First-principles data

- wurtzite ZnS (P63mc): r2SCAN bulk modulus K 78 GPa [experimental value: bulk modulus = 76 GPa (single crystal)]
- monoclinic CuAl2CrTi2S8 (Cm): r2SCAN bulk modulus K 96 GPa
- trigonal W3MoTe4Se4 (P3m1): r2SCAN+rVV10 bulk modulus K 46 GPa
- CdAs2 (I4122): r2SCAN+rVV10 bulk modulus K 48 GPa
- cubic MgAg7 (Fm-3m): r2SCAN bulk modulus K 95 GPa
- hexagonal Sc2WB6 (P6/mmm): r2SCAN bulk modulus K 245 GPa
- monoclinic Sn4As3Se (C2/m): r2SCAN+rVV10 bulk modulus K 70 GPa
- monoclinic Pt4Cu3Ga2 (C2/m): r2SCAN bulk modulus K 202 GPa
- HfMoNi6 (P-6m2): r2SCAN bulk modulus K 225 GPa
- triclinic AlSeCl7 (P1): r2SCAN+rVV10 bulk modulus K 13 GPa
- 8-MnP4: r2SCAN bulk modulus K 143 GPa
- monoclinic Ta2CoP (P2_1/m): r2SCAN bulk modulus K 251 GPa
- triclinic Ag6AuF12 (P-1): r2SCAN bulk modulus K 46 GPa
- tetragonal Sc2Cu4Ga3Al (P-4m2): r2SCAN bulk modulus K 109 GPa
- hexagonal LaCo3Cu2 (P6/mmm): r2SCAN bulk modulus K 115 GPa
- hexagonal Zr6Bi2Sb (P-62m): r2SCAN bulk modulus K 108 GPa